When Ta54Be (P4/mmm) (no spin) is calculated with r2SCAN, the mean atomic volume is 17.9 Å³ per atom.

We ran r2SCAN on Mg2CdZnS4 (Pmn21) and found that its mean atomic volume is 22.5 Å³ per atom.

When BiSc7In8Se16 (C2/m) is calculated with HSEsol, the mean atomic volume is 25.1 Å³ per atom.

We ran r2SCAN+rVV10 on CaGeSe2 (P4/mmm) (no spin) and found that its mean atomic volume is 24.0 Å³ per atom.

We ran r2SCAN+rVV10 on NbSe5 (Cmcm) and found that its mean atomic volume is 24.9 Å³ per atom.

When DyMgPd (P-62m) is calculated with r2SCAN, the mean atomic volume is 21.4 Å³ per atom.

When α′-Ga2S3 (Cc) is calculated with r2SCANh, the mean atomic volume is 21.9 Å³ per atom. Experimentally, it has a volume of 21.34 Å³/atom (294 K, diffraction).

We ran r2SCAN on V3SeCl7 (P3m1) and found that its mean atomic volume is 23.4 Å³ per atom.